Calculated properties

With r2SCAN, we obtain for cubic BaTiO3 a volume of 13 Å³ per atom. Experiment gives it a volume of 12.87 Å³/atom (diffraction). Calculations on Na2TeO in P31m, no. 157 with SevenNet-0 (machine-learned potential) (remark: doubtful: it relaxed to a cell whose proportions differ from the given one's by over 8%) yield a volume of 23 Å³ per atom. With PBEsol+D3(BJ), we obtain for Al4Se3S in P3m1, no. 156 a volume of 23 Å³ per atom. With rev-vdW-DF2, we obtain for CdZnPBr in R3m a volume of 23 Å³ per atom. Calculations on TiO2 in P6222 (-2% biaxial strain in the (10-10) plane) with Buckingham (force field) yield a volume of 21 Å³ per atom. In the lab, unstrained TiO2 (P42/mnm) shows a volume of 10.40 Å³/atom (diffraction). Calculations on Cu6Zn in R-3m, no. 166 (+3% (0001) biaxial strain) with PET-OMat-S (machine-learned potential) yield a volume of 13 Å³ per atom. Calculations on AuCoO2 in R-3m with MACE-MPA-0 (machine-learned potential) yield a volume of 12 Å³ per atom. Calculations on Ba2CaWO6 in I4/m with SevenNet-0 (machine-learned potential) yield a volume of 15 Å³ per atom. As measured, it has a volume of 14.81 Å³/atom (diffraction). Calculations on Bi2InGaO6 in P-6m2 (at 1.5 GPa) with WC yield a volume of 15 Å³ per atom. With PET-OMat-S (machine-learned potential), we obtain for layered alpha-LiAlO2 ([0001] axis strained uniaxially by +1%) a volume of 8 Å³ per atom. Measurements on unstrained LiAlO2 (P41212) find a volume of 10.43 Å³/atom (345 K, diffraction). With PBE+U, we obtain for YFeTeO6 in P-31c, no. 163 a volume of 13 Å³ per atom. Calculations on Fe3Co2Pt7 in P-4m2, no. 115 with PBEsol yield a volume of 14 Å³ per atom. Calculations on In2GeSiO7 in Cm (+1.2% biaxial strain in the (010) plane) with PBE yield a volume of 13 Å³ per atom. With r2SCAN+D3(BJ), we obtain for wurtzite GaAs in P63mc a volume of 23 Å³ per atom. Experimentally, GaAs (F-43m) has a volume of 22.59 Å³/atom (diffraction). With PBEsol, we obtain for Li16Ta2N8O in R-3, no. 148 a volume of 10 Å³ per atom. Calculations on Cd3ZnS2Se2 in R3m, no. 160 with Stillinger-Weber (force field) yield a volume of 25 Å³ per atom.